| Compound | Space group | System | Theory | Average volume per atom [Å³/atom] | experimental value |
|---|---|---|---|---|---|
| MgCa4O5 | I4 | - | DFT (r2SCAN) | 13 | - |
| GaSiO3 | C2/c | - | r2SCAN+rVV10 | 11 | - |
| In2AgTb | Cmcm | - | DFT (r2SCAN) | 23 | - |
| Ga11CuSe30 | P1 | - | r2SCAN+rVV10 | 25 | - |
| Ge31B | I-43m | spin-restricted | DFT (r2SCAN) | 22 | - |
| Al18Co8Mn9Mg | C2/m | - | DFT (r2SCAN) | 13 | - |
| SrSn3 | R-3m | - | DFT (PBEsol) | 28 | - |
| WSc3O7 | C2 | spin-restricted | DFT (r2SCAN) | 11 | - |
| TiOF | P21/c | - | DFT (r2SCAN) | 11 | - |
| ordered Hf0.25Zr1.75MoO12P2 | P1 | - | hybrid DFT (HSE06) | 16 | - |
| Co2Fe3 | I4/mmm | - | DFT (r2SCAN) | 12 | - |
| AuNi47Ge16 | I4/mmm | - | DFT (r2SCAN) | 11 | - |
| AlMo5Ge2 | I4/mcm | - | DFT (r2SCAN) | 15 | - |
| SnGa5Sb3Te | P1 | - | r2SCAN+rVV10 | 29 | - |
| Hf3C2 | C2/m | - | r2SCAN+rVV10 | 15 | - |
| AlZnAsSe | Pmn21 | - | DFT (r2SCAN) | 23 | - |
| Pt3Te8 | R-3 | - | DFT (r2SCAN) | 26 | - |
| In3AsS2 | Immm | - | DFT (r2SCAN) | 22 | - |
| HgNaAsO4 | Cmcm | - | DFT (r2SCAN) | 14 | - |
| La2Sr2O5 | Cmcm | - | DFT (r2SCAN) | 17 | - |
| ScIn7N8 | Cm | - | DFT (r2SCAN) | 15 | - |
| BiIn7Zn8P8S8 | R3m | - | B3LYP | 24 | - |
| SnTi3C2 | P63/mmc | - | DFT-LDA | 13 | - |
| SnP2Se6 | R3 | - | r2SCAN+rVV10 | 26 | - |
| Cu2TeCl2 | P-1 | - | r2SCAN+rVV10 | 21 | - |
| CdCu2GeTe2S2 | C2 | - | DFT (r2SCAN) | 24 | - |
| HgBiO3 | R-3c | - | r2SCAN+rVV10 | 15 | - |
| Cu16YLa7O32 | C2 | - | hybrid DFT (HSE06) | 12 | - |
| Tb2C3N6 | C2/m | - | DFT (r2SCAN) | 13 | - |
| V8GaZn16Bi7O48 | P1 | - | DFT (r2SCAN) | 13 | - |
| ordered Bi2Te2.5Se0.5 | C2/m | - | r2SCAN+rVV10 | 35 | - |
| A15 IrNb3 | - | - | DFT (r2SCAN) | 17 | volume 16.92 Å³/atom (diffraction) |